Calculated properties

At the PBEsol level, monoclinic MnZnS₂ in Cm, no. 8 shows a largest spin moment on one atom of 3.987 μB.
As measured, HfTiO4 (orthorhombic, Pbcn) has an optical gap of 3.42 eV (film, as deposited, indirect allowed transition, XPS Hf:Ti 0.48:0.52, optical absorption). According to GW (G0W0 from PBE), tetragonal hafnium titanate in I4̄m2, no. 119 (uniaxial strain ∥ [001]: +1%) has a computed band gap of 4.1 eV.
According to MACE-MPA-0 (machine-learned potential), hcp elemental ruthenium in P6₃/mmc, no. 194 (under biaxial strain of -3.6% in the (112̄0) plane) has an energy relative to the unstrained cell of 89.19 meV/atom and a mean in-plane stress, positive in tension of -29.11 GPa.
In the lab, Ca3WO6 (P21/c) at ambient pressure shows a static permittivity of 15.3 (polycrystal, microwave dielectric measurement). According to PBEsol, rhombohedral tricalcium tungstate in R3̄, no. 148 (P = 16 GPa) has a static permittivity of 12.